At the r2SCAN level, zinc monoxide [Pbca, no. 61] shows an average electron effective mass of 0.22 m_0. When ZnO (P63mc) is measured, the electron mass is 0.24 mₑ.